Simulation summary

According to r2SCAN+rVV10, CdI2-type HfSe₂ (biaxial ε_∥ = +0.75%, (0001) plane) has a volume of 25.5 A^3/atom. At the r2SCAN level, Al2 O6 Pb1 Sn1 [P4/mmm, tetragonal] shows a volume of 10.4 A^3/atom. At the PBEsol level, Se1 Te1 Zn2 [Pm, monoclinic] (biaxially strained by -2.25% in the (001) plane, cell otherwise fixed) shows a CBM effective mass of 0.10 mₑ. According to PET-MAD-S 1.6+D3(BJ) (machine-learned potential), Cu1 S3 Ta1 [Pnma, orthorhombic] ([001] axis strained uniaxially by -1.5%) has a volume of 19.2 A^3/atom. Experiment gives unstrained Cu1 S3 Ta1 (Pnma) a volume of 19.80 Å³/atom (diffraction). According to LDA, As1 Cd1 I1 Zn1 [R3m, rhombohedral] (biaxial ε_∥ = -3%, (0001) plane) (remark: without LO-TO splitting) has a highest phonon wavenumber at q = 0 (without LO–TO splitting) of 279 cm⁻¹. According to PBE, AlB2-type YB₂ [P6/mmm, hexagonal] (biaxial ε_∥ = +0.8%, (0001) plane) has an out-of-plane strain normal to (0001) of -0.334 %. At the PBEsol level, As1 S1 Se2 Tl3 [Cm, monoclinic] (+1.6% [001] uniaxial strain, lateral dimensions fixed) shows a CBM effective mass of 0.33 mₑ. According to PBEsol, Ti2MoGeSi5 [Cm] has a Ti-site bond length averaged over the 10 nearest neighbours of 2.666 Å. At the PBE level, Na1 O6 Y1 Zr2 [Amm2, orthorhombic] (relaxed from orthorhombic Amm2) shows an enthalpy of formation of -3.08 eV per atom. At the PBE level, a sheet of BiSbSeTe2 shows an average nearest-neighbor distance ⟨d_NN⟩ of 3.033 Å, a vertical height h between the lowest and highest atoms of 7.191 Å, an a-axis length of 4.277 Å and a Bi-site bond length averaged over the 6 nearest neighbours of 3.083 Å. According to MACE-MPA-0 (machine-learned potential), Hg1 Nb6 Sn1 [Pm3̄, cubic] has a polycrystalline shear modulus in the Voigt-Reuss-Hill approximation of 63.69 GPa, an isotropic Young's modulus in the Voigt–Reuss–Hill (VRH) scheme of 162.8 GPa, a C11 of 210.5 GPa, a C12 of 77.67 GPa, a C44 of 61.93 GPa and a VRH Poisson's ratio of 0.278. According to PBEsol, Cd2 Mg1 S4 Zn1 [P3m1, trigonal] has a bulk modulus B_0 of 63 GPa. According to PBEsol, TiPdSi2 [Pmc21] (-1.5% biaxial strain in the (001) plane) has an a-axis length of 3.675 Å, a cell parameter along the b axis of 4.686 Å, a cell parameter along the c axis of 6.664 Å, a crystallographic density D_x of 6.090 g/cm^3, an average nearest-neighbor distance ⟨d_NN⟩ of 2.424 Å and a min. Si–1NN distance of 2.418 Å. According to r2SCAN, Ge5 Se4 Te1 [C2/m, monoclinic] (P = 0.5 GPa) (remark: doubtful: the gap is so narrow that the bands may be crossed or inverted) has a computed band gap of 0.14 eV. According to PBE, Ge5 N8 Si1 [F4̄3m, cubic] has a volume of 10.0 A^3/atom. According to PBE, MgCdZn2S4 [P3m1] has a volume of 22.4 A^3/atom.